Computed values

Task: estimate the DFT (r2SCAN) result for Zn4AsPN6 (No. 8) ((010) biaxial strain, ε = +2%).
Answer: elastic strain energy 9.595 meV atom⁻¹ and average in-plane stress (tensile positive) 6.894 GPa

Task: estimate the r²SCAN+SOC result for YSc2In2N5 (No. 44) (remark: doubtful: it includes the strain energy of another functional's geometry).
Answer: formation energy -1.21 eV per atom

Task: estimate the DFT (r2SCAN) result for SnPb3STe3 (No. 25).
Answer: formation energy -0.47 eV per atom

Q: What does hybrid DFT (HSE06) give for Ba2GeO4 (I4/mmm)?
A: The theoretical electronic band gap is 4.14 eV.

Q: What does SCAN+rVV10 give for In2BaCl2Br2 (No. 12)?
A: The formation energy is -1.66 eV per atom.

Q: What does DFT-PBEsol give for W3Rh (No. 71) (remark: without LO-TO splitting)?
A: The maximum zone-center phonon frequency (no LO-TO splitting) is 217 cm⁻¹.

Q: What does r²SCANh give for Cu2Ga2TeSe3 (No. 5)?
A: The theoretical electronic band gap is 1.18 eV.

As measured, unstrained Ni0.5Pt0.5 (alloy, Fm-3m) has an ordered moment of 0.28 μB (for Ni, magnetic diffuse neutron scattering).
Task: estimate the r²SCAN+SOC result for NiPt (No. 123) (with the lattice vectors of RuPt).
Answer: electronic DOS in a window of about ±0.2 eV centered on the Fermi energy 1.219 states/eV per atom, maximum site-projected spin moment 0.979 μB and maximum magnitude of the site-projected orbital moment 0.078 μB